- HfTaNbTiO8 [Cmm2]: PBE magnetization M 0.16 μB/atom
- Mo3FeAl2 [P4mm]: PBEsol magnetization M 0.11 μB/atom
- tolbachite (cupric chloride): LDA (VWN) magnetization M 0.03 μB/atom
- 1T-iron(II) chloride [P-3m1]: r²SCAN magnetization M 1.33 μB/atom; vs experiment: FeCl2 (R-3m): saturation moment per atom = 1.467 μB (single crystal, in a saturating field, 4.2 K, saturation magnetisation above the metamagnetic transition)
- FeBC(10-10) surface [P63mc], 7.1 Å thick layer: PBE magnetization M 0.84 μB/atom
- Mn2Sb (dimanganese antimonide) [P4/nmm], (100)-oriented surface, 3.9 Å thick layer: PBEsol (remark: not the ground state) magnetization M 2.25 μB/atom
- PdFe(11-20) surface [R-3m], 8.1 Å thick layer: PBE magnetization M 1.67 μB/atom
- VP (vanadium phosphide), (10-10)-oriented slab, approximately 8 Å thick, with As on the outermost P sites: PBEsol (remark: doubtful) magnetization M 0.15 μB/atom